Computed values

Crystal & Space group & System & Functional & Remark & Result & measured \\
\hline
Cs2In2As2O & C2/m & tellurium atom occupying an arsenic lattice site, 1 out of 8 & r2SCAN+SOC & doubtful: it includes the strain energy of another functional's geometry & ΔE_sub 0.12 eV & - \\
potassium silver fluoride (K3Ag2F7) & Ccce & - & SevenNet-0 (machine-learned potential) & - & enthalpy of formation -1.98 eV atom⁻¹ & - \\
GaAlAs2 & Imm2 & - & mBEEF & - & D(E) averaged from about 0.2 eV below to about 0.2 eV above E_F 0.368 states/eV per atom & - \\
ordered Cd0.2Hg0.4Zn0.4Se & I-4m2 & (1 0 0)-oriented surface, 4.2 Å thick layer & HISS & - & EA 3.60 eV & - \\
zirconium niobium carbide (ZrNb3C3) & R3m & (11-20)-oriented surface, 6.3 Å thick layer & DFT-r2SCAN & - & work function 3.37 eV & - \\
wurtzite-derived Mg2SbN3 & Cmc21 & (100) surface, 15.4 Å film & DFT-HSE06 & - & calculated band gap 2.74 eV & - \\
intermetallic IrRh2In4 & R-3m & (10-11)-oriented surface, 7.7 Å thick layer & DFT-r2SCAN & - & D(E) averaged from about 0.2 eV below to about 0.2 eV above E_F 0.602 states/eV per atom & - \\
sodium beryllium phosphide (NaBeP) & P4/nmm & (1 0 0)-oriented surface, 5.6 Å thick layer & N12-SX & - & calculated smallest direct gap 1.438 eV & - \\
MgRuO4 & P2/c & (001) surface, 7.6 Å film & DFT-PBEsol & - & work function 5.72 eV & - \\
intermetallic YNiIn & P-62m & (10-10)-oriented surface, 19.1 Å thick layer & DFT-r2SCAN & - & mean nearest-neighbor separation 2.749 Å; film thickness (nucleus to nucleus) 17.59 Å; minimum atomic pair distance r_min 2.647 Å & - \\
W2Ru3Ni & P1 & - & DFT-HSE06 & - & calculated band gap 0.00 eV & - \\
iron hafnium silicide (Fe2Hf3Si4) & C2/m & (0 1 0)-oriented surface, 5.8 Å thick layer & DFT-r2SCAN & - & magnetic moment 0.52 Bohr magnetons per atom & - \\
rubidium aluminum selenide (RbAlSe2) & C2/c & - & TPSS & - & average electron effective mass 0.29 m0 & - \\
CuTeSe & P213 & (001) surface, 12.6 Å film & DFT-PBEsol & - & work function 4.80 eV & - \\
ordered Zr0.5Ti0.5Se1.5Te0.5 & Pm & antimony atom occupying a tellurium lattice site (next to 2 Ti and 1 Zr), 1 out of 4 & TM & - & D(E) averaged from about 0.4 eV below to about 0.4 eV above E_F 0.355 states/eV per atom & - \\
barium nickel oxide (Ba6Ni5O15) & R32 & - & DFT-PBEsol & - & maximum site-projected spin moment 1.482 μB & - \\
barium nickel trioxide & P6_3mc & phosphorus atom occupying a nickel lattice site, x_P = 25% & PBEsol+U & - & net spin magnetic moment per cell 1.001 μB; maximum site-projected spin moment 1.242 μB & - \\
intermetallic CaIn2Bi2 & P6_3/mmc & (10-10)-oriented surface, 8.0 Å thick layer & HISS & - & calculated band gap 0.00 eV & - \\
La8RhGe5 & I-4 & - & DFT-PBEsol & - & D(E) averaged from about 0.4 eV below to about 0.4 eV above E_F 0.698 states/eV per atom & - \\
tetragonal strontium molybdate(VI) & - & - & DFT-HSE06 & - & calculated band gap 5.40 eV & - \\
ordered Cd0.5Zn0.5S0.5Se0.5 & R3m & neutral sulfur vacancy (site 3 of 4), 48-atom supercell, referenced to the pure elements & MACE-MPA-0 (machine-learned potential) & - & E_f 2.32 eV & - \\
intermetallic TiPt2Al & P4/mmm & neutral aluminum vacancy, 32-atom supercell, referenced to the pure elements & DFT-PBEsol & - & E_f 1.21 eV & - \\
Mg2Pb3Se3TeS & Imm2 & - & DFT-HSE06 & - & calculated band gap 1.20 eV & - \\
intermetallic Ag4Zn5 & - & film with its surfaces parallel to the (100) planes, t_film ≈ 8 Å, surface ∥ parent {110}_cubic & DFT-HSE06 & - & work function 4.01 eV & - \\
Ga3B5N4As4 & Cm & neutral gallium on the arsenic site (site 3 of 4), supercell of 32 atoms & DFT-r2SCAN & - & average outward displacement of the defect's nearest neighbors 0.203 Å; maximum displacement of a host atom from its unrelaxed position 0.351 Å & - \\
nickel diselenide & I4_1/amd & - & DFT-HSE06 & - & D(E) averaged from about 0.4 eV below to about 0.4 eV above E_F 0.259 states/eV per atom & - \\
Sr2SbSnAs & P-1 & neutral tin vacancy, 30-atom supercell, referenced to the pure elements & DFT-PBEsol & - & E_f 1.19 eV & - \\
hafnium zirconium vanadium nitride (HfZr3VN5) & I4mm & - & DFT-r2SCAN & not the ground state & D(E) averaged from about 0.4 eV below to about 0.4 eV above E_F 0.327 states/eV per atom; DOS spin polarization near E_F 21.85 %; maximum site-projected spin moment 1.991 μB & - \\
ordered Sc0.2In0.4Ga0.4N & R3m & neutral fluorine interstitial defect, supercell of 30 atoms & r2SCAN+rVV10 & - & calculated width of the largest electronic gap close to E_F 1.285 eV; calculated E_LUMO − E_HOMO 0.000 eV & - \\
NaH3PNO3 & P6_3 & - & DFT-r2SCAN & - & cell length a 5.743 Å & - \\
intermetallic Nb2Pt3 & Immm & - & DFT-r2SCAN & - & enthalpy of formation -0.73 eV atom⁻¹ & - \\
post-perovskite MgGeO3 & Cmcm & Co substituting for Mg, 1 in 6 & DFT-PBEsol & doubtful & calculated width of the largest electronic gap close to E_F 0.509 eV & undoped MgGeO3 (Pbca): optical gap = 5.68 eV (polycrystal, 295 K, diffuse reflectance) \\